Computed values

(101)-oriented IrNi4 surface (space group I4/m)
functional: r²SCAN
specific surface energy: 2.50 J m⁻²

NiTi2O5 (space group Cmcm)
functional: r²SCAN
incompressibility: 187 GPa

Nb5Ge (space group Cmmm), point defect Ni_i
functional: r²SCAN
interstitial nickel binding energy: -1.72 eV
lattice volume expansion due to a single nickel interstitial: 16.1 Å³
change in total magnetic moment of the cell on adding one Ni atom: 0.00 μ_B

Cu3Ag4 (space group I4/mmm)
functional: r²SCAN
net magnetization: 0.00 μ_B/atom

TiZnGa2 (space group P4/mmm), (212) surface
functional: r²SCAN
work function: 4.27 eV

VBaKS4 (space group Pnma)
functional: r²SCAN+rVV10
shear modulus: 17 GPa
Young's modulus of elasticity: 43 GPa

Hg4CdTeSe4 (space group I-4m2)
functional: GGA-PBEsol
incompressibility: 49 GPa

tetragonal CdP2, point defect In_P
functional: the study of a defect (r²SCAN, against HSE06's band edges)
defect formation energy for a midgap Fermi level, minimized over the allowed atomic chemical potentials: 1.85 eV
defect formation energy E_f (most stable site, E_F at mid-gap, growth conditions favoring the defect): 1.85 eV

Th3PrAs4 (space group Cmmm)
functional: r²SCAN+rVV10
elongation of the Wulff polyhedron: 1
flatness of the equilibrium crystal habit: 1.009
surface area fraction of the dominant form on the equilibrium crystal shape: 66 %
average surface energy of the equilibrium crystal shape: 1.01 J m⁻²
nanoparticle formation energy (size 5 nm): -1.406 eV atom⁻¹
ECS sphericity: 0.81

Ti5Ru (space group P4/mmm)
functional: r²SCAN
shear modulus: 61 GPa
Young's modulus of elasticity: 159 GPa

(20-21)-oriented InHf3C2 MAX phase surface
functional: r²SCAN
specific surface energy: 2.15 J m⁻²

ZnCa2AsN (space group P2_1/m)
functional: the study of doping limits (r²SCAN+rVV10, against HSE06's band edges)
n-type doping limit below the conduction band minimum: 0.091 eV
p-type doping limit relative to the valence band maximum: -0.63 eV

Ni3Na2O5 (space group P-1)
functional: r²SCAN+U+rVV10
shear modulus: 94 GPa
Young's modulus of elasticity: 233 GPa

VNiBiO5 (space group P-1)
functional: r²SCAN+U
formation energy from the elements: -1.85 eV atom⁻¹

CuNiSr2 (space group P6_3/mmc)
functional: r²SCAN+rVV10
incompressibility: 28 GPa

Hf4In2N3 (space group P-3m1)
functional: r²SCAN
cell volume per atom: 15.3 A^3/atom

TlSe-type InTlS2 (space group I4/mcm)
functional: r²SCAN
r2SCAN electronic dielectric constant: 6.89
expt.: InTlS2 (C2/c): electronic permittivity 6.55 (in the basal plane, 300 K, Wemple-DiDomenico fit to the visible and near-infrared index)

orthorhombic perovskite VCaO3
functional: r²SCAN+U+rVV10
net magnetization: 0.00 μ_B/atom

Mg3Pd4In2 (space group R-3m)
functional: r²SCAN+rVV10
D_calc: 7.58 g/cm³
cohesive energy per atom: 3.78 eV atom⁻¹
DOS at the Fermi level: 0.268 per eV per atom

Zn2PtTi (space group Cmcm)
functional: r²SCAN
computed band-gap energy: 0.00 eV

Ir3Si5 (space group P21/c)
functional: HSE
computed smallest direct band-gap energy E_g,dir: 1.58 eV
computed band gap including spin-orbit coupling: 1.49 eV
D_calc: 10.20 g/cm³
energy above the convex hull of competing phases: -59 meV/atom
expt.: band gap 1.2 eV (direct, optical), density 10.17 g/cm³ (monoclinic)

Zr6ScN8 (space group Fm-3m)
functional: r²SCAN, for its lowest face
surface energy: 1.48 J m⁻²
workfunction ϕ: 2.54 eV

Ag8PtIn7Te8Se8 (space group P1)
functional: r²SCAN+rVV10
D_calc: 6.17 g/cm³
energy above the convex hull of competing phases: 80 meV/atom
cohesive energy per atom: 3.20 eV atom⁻¹

ZrHf2N4 (space group Pnma), elements: metals
functional: r²SCAN
lowest antisite pair formation energy: 0.17 eV

half-Heusler RhZrSb
functional: r²SCAN
r2SCAN electronic dielectric constant: 15.03

ordered ScSe0.8S0.2 (space group R-3m)
functional: r²SCAN
formation energy from the elements: -1.86 eV atom⁻¹

(01-13)-oriented Sc3As2Se surface (space group P-3m1)
functional: r²SCAN+rVV10
specific surface energy: 0.99 J m⁻²

rhombohedral Ca3SiO5
functional: r²SCAN+rVV10
cell volume per atom: 13.5 A^3/atom
expt.: volume 13.10 Å³/atom (diffraction)

AuSm3O6 (space group P-1)
functional: r²SCANh
formation energy from the elements: -2.94 eV atom⁻¹

Sc4Ra3O9 (space group R-3m)
functional: r²SCAN
incompressibility: 131 GPa

Hf3ZnO (space group Cmcm)
functional: r²SCAN+rVV10
shear modulus: 92 GPa
Young's modulus of elasticity: 232 GPa

KGeP (space group P63mc), (0001) surface
functional: r²SCAN+rVV10
specific surface energy: 0.60 J m⁻²